First-principles data

| compound | space group | case | functional | remark | result | experiment |
|---|---|---|---|---|---|---|
| B2 Co3 Hf1 | P6/mmm | - | r2SCAN | - | formation energy -0.49 eV/atom | - |
| Cu1 Lu1 Os1 Zr1 | P4/nmm | - | r2SCAN | - | formation energy -0.35 eV/atom | - |
| Cs1 F6 Ta1 | F-43m | - | r2SCAN | - | formation energy -3.48 eV/atom | - |
| Hf2 S6 Sn1 | P-3m1 | no spin | PBE | - | volume 26.8 Å³/atom | - |
| Cs2NiO3 | Cmcm | - | r2SCAN+U | - | density 5.37 g/cm³; energy above competing phases 129 meV/atom | - |
| Cd3 Te4 Tl2 | Ibam | - | r2SCAN+rVV10 | - | density 6.93 g/cm³; energy above competing phases 53 meV/atom; cohesive energy 2.48 eV/atom | - |
| Ag5 Ba1 | P6/mmm | - | r2SCAN+rVV10 | - | net magnetic moment 0.00 μB/atom | - |
| Se1 Sn1 | Cmc2_1 | - | r2SCAN+rVV10 | - | density 6.04 g/cm³; energy above competing phases 8 meV/atom; cohesive energy 3.55 eV/atom | Se1 Sn1 (Pnma): density 6.17 g/cm³ (273 K), cohesive energy 619 kJ/mol (heats of formation) |
| C2 Ca2 W1 | Pnma | - | r2SCAN | - | volume 18.9 Å³/atom | - |
| Co1 Lu4 Mn1 O8 | P2/m | - | r2SCAN+U | the magnetic order is undecided | largest atomic moment 4.20 μB; magnetisation 0.00 T; lead of parallel spins over the best other order -2.7 meV per magnetic atom | - |
| Br5 Cs1 Hg2 | P2_1/m | - | mBJ | - | theoretical band gap in mBJ 2.98 eV | - |
| rock-salt BaO | Fm-3m | - | G0W0 with the Bethe-Salpeter equation (from r2SCAN) | - | theoretical optical gap by G0W0 and the Bethe-Salpeter equation 3.50 eV; energy of the lowest direct exciton by G0W0 and the Bethe-Salpeter equation 3.50 eV; theoretical binding energy of the exciton that the optical gap counts 0.34 eV | band gap 4.2 eV (single crystal) |
| O3 Sc2 Sn2 Th2 | I4/mmm | - | r2SCAN | - | formation energy -2.40 eV/atom | - |
| Fe2 Li1 O6 Sb1 | Pmn2_1 | - | r2SCAN+U | - | net magnetic moment 0.00 μB/atom | - |
| Br3 Ni1 Rb1 | Pm-3m | - | r2SCAN | - | net magnetic moment 0.00 μB/atom | - |
| MgAl2S4 | Pc | - | HSE06 | - | theoretical band gap 4.91 eV | MgAl2S4 (Pnma): band gap 4.14 eV (single crystal, 300 K, optical energy gap) |